DFT results

When Hg2AsI (space group R3m, No. 160) is calculated with PBE+D3(BJ), the lowest optical phonon at the zone centre (negative if imaginary) is 17.51 cm⁻¹.
When NbWSe4 (space group P-6m2) is calculated with PBE+D3(BJ), the density of states within about 0.2 eV of the Fermi level is 0.462 states/eV per atom.
We ran MACE-MPA-0 (machine-learned potential) on HfTaN (space group Pmn21, No. 31) (Pmn21 order with 42% unlike pairs) and found that its volume is 14.4 Å³ per atom.
When AlN (space group F-43m) is calculated with PBEsol (remark: without LO-TO splitting), the top optical phonon is 652 cm⁻¹. Measurements on AlN (F-43m) find a highest zone-centre phonon of 646 cm⁻¹ (film, infrared spectroscopic ellipsometry).